Q: What does SCAN0 give for Ga3AlAsSb3 [Pmm2] (+1.2% biaxial strain in the (100) plane)?
A: The calculated smallest direct gap is 1.389 eV.

Q: What does rVV10 give for Sn3SSe3Te2 [P3m1, no. 156] (remark: without LO-TO splitting)?
A: The highest zone-center phonon frequency is 258 cm-1.

Q: What does r2SCAN meta-GGA give for Fe3GaAl2 [P4/mmm, no. 123] (-3.6% biaxial strain parallel to (001))?
A: The volume is 13 Å³/atom.

Task: estimate the SevenNet-l3i5 (machine-learned potential) result for TlTaF6 [R-3m, no. 166].
Answer: volume 19 Å³/atom

Task: estimate the GGA-PBEsol result for MoPt2Au [P4/mmm] (on the lattice of MoPt2Cu).
Answer: lowest optical phonon at the zone centre (negative if imaginary) 107.2 cm⁻¹

Q: What does N12 give for ordered InP0.5As0.5 [R3m, no. 160]?
A: The calculated smallest direct gap is 0.153 eV.

Task: estimate the MN15-L result for Al3P2As [I-4m2].
Answer: hole mass (harmonic mean over directions) 0.376 m_e

Task: estimate the GGA-PBEsol result for Hf4InGaN2 [P-6m2].
Answer: phonon-limited resistivity at 300 K 27 μΩ cm

Task: estimate the HSE06 hybrid DFT result for In6NP4As [R3, no. 146] (-1% biaxial strain parallel to (0001)).
Answer: calculated smallest direct gap 0.509 eV

Task: estimate the GGA-PBEsol result for cubic boron arsenide (+1.6% strain along [110], no Poisson relaxation) (remark: without LO-TO splitting).
Answer: highest zone-center phonon frequency 687 cm-1
As measured, unstrained BAs (zinc blende, F-43m) has a highest zone-centre phonon of 698 cm⁻¹ (single crystal, 294 K, Raman spectroscopy).

Task: estimate the HSE06 hybrid DFT result for Mn2C [I4/mcm, no. 140] (remark: doubtful: it relaxed to a cell whose proportions differ from the given one's by over 8%).
Answer: volume 11 Å³/atom

Task: estimate the DFT-LDA result for Lu2InGaN4 [Amm2].
Answer: formation energy -1.0 eV/atom